Computed values

[optB88-vdW] orthorhombic Si2CSn (space group Pmm2, orthorhombic), at a pressure of 5 GPa: average volume per atom = 17.0 Å3/atom
[DFT-PBEsol] trigonal Sn2Si6CGe7 (space group P3m1, trigonal): ΔHf = 0.24 eV/atom
[DFT-PBEsol] cubic Cs4CdPb3Br12 (space group Im-3m, cubic): average volume per atom = 38.5 Å3/atom
[DFT-PBEsol] trigonal CoNi2Si6 (space group P-3m1, trigonal), +2.4% strain applied along the [0001] axis: average strain perpendicular to the loading direction = -0.562 %
[DFT (r2SCAN)] monoclinic Li2PdCrO4 (space group C2/m, monoclinic): maximum atom-resolved spin moment = 2.810 μ_B
[MACE-MPA-0 (machine-learned potential)] ZnSnO3 (space group R32): C44 = 46.28 GPa, Poisson's ratio (Hill) = 0.357, polycrystalline longitudinal sound velocity = 5.859 km/s, transverse acoustic velocity vT in polycrystalline form = 2.765 km/s, elastic Debye temperature θD = 406.4 K
[DFT (r2SCAN)] hexagonal La2O3 (space group P6/mmm, hexagonal), biaxial ε∥ = +1%, (0001) plane: average volume per atom = 23.2 Å3/atom; vs expt.: unstrained La2O3 (Ia-3): volume 18.62 Å³/atom (diffraction)
[MACE-MPA-0 (machine-learned potential)] tetragonal ordered Ga0.5Al0.5P (space group P-4m2, tetragonal): lowest ω_opt(Γ) (< 0 if imaginary) = 87.10 1/cm
[DFT (r2SCAN)] GeSi2 (space group P3m1): calculated Eg (direct) = 1.418 eV
[DFT-PBEsol] monoclinic Ti7NiSi8 (space group Cm, monoclinic), biaxial ε∥ = -0.8%, (100) plane: longest center-to-vertex distance in the Si coordination polyhedron = 2.774 Å, out-of-plane strain normal to (100) = 0.632 %
[DFT-PBEsol] orthorhombic BaSi (space group Cmcm, orthorhombic): density of states N(E) averaged over approximately EF ± 0.2 eV = 0.348 states/eV per atom, ⟨vF⟩ = 3.310 10⁵ m/s, ħω_p (directional average) = 2.056 eV, bulk resistivity × MFP, directional mean = 48.72 10⁻¹⁶ Ω m²
[DFT-PBEsol] rhombohedral RuMoN2 (space group R-3m, rhombohedral), at a pressure of 2 GPa: density of states N(E) averaged over approximately EF ± 0.2 eV = 0.667 states/eV per atom, ⟨vF⟩ = 4.781 10⁵ m/s